AlWO4 [P-421m]
functional: HSE
calculated band gap: 0.0 eV

LaPt2Ni [P4/mmm]
functional: GGA-PBEsol
calculated band gap: 0.0 eV

AuCoRh2Mg4 [R-3m]
functional: r²SCAN
calculated band gap: 0.0 eV

AlIn2N3 [P3m1], +1.5% uniaxial strain parallel to [0001]
functional: HSE06@PBE
calculated band gap: 1.2 eV

PbPdS [Pca21]
functional: HSE03
calculated band gap: 0.0 eV

Ti3Te [Pm-3n], +2% uniaxial strain parallel to [001]
functional: WC
calculated band gap: 0.0 eV

InAu [P4/mmm]
functional: rSCAN
calculated band gap: 0.0 eV
experiment: InAu (phase not stated): band gap = 0 eV (a metal, no gap)

Sn9Si2C [P3m1]
functional: LAK
calculated band gap: 0.0 eV

Mn2N [P-31m]
functional: OFR2
calculated band gap: 0.0 eV

C2Cl4N3P [Cmcm], +0.75% (010) biaxial strain
functional: HISS
calculated band gap: 5.5 eV

CuCoBa4Si6 [Fmm2]
functional: GGA-PBEsol
calculated band gap: 0.0 eV

rocksalt silver monochloride
functional: r²SCAN
calculated band gap: 1.4 eV
experiment: band gap = 3.25 eV

AuCs2As [Cmcm]
functional: HSE
calculated band gap: 1.5 eV

CsRbHgTe [P4/nmm]
functional: GW (G0W0@r²SCAN)
calculated band gap: 3.0 eV

Zr3Ca2O8 [C2/m]
functional: HSE
calculated band gap: 5.4 eV

PtNiCo2La2 [Pmma], Pmma-ordered, unlike-pair fraction 0%
functional: GGA-PBEsol
calculated band gap: 0.0 eV